In the lab, InSe (R3m) shows a work function of 4.5 eV ((001) face, XPS secondary-electron cutoff). When rock-salt indium monoselenide(1 1 0) (Fm-3m) (8.4 Å slab) is calculated with r2SCAN, the work function is 4.47 eV.

We ran PBE on the (10-10) facet of hexagonal Ni2Ge (dinickel germanide) (P63/mmc) (10.5 Å slab) and found that its work function is 4.76 eV.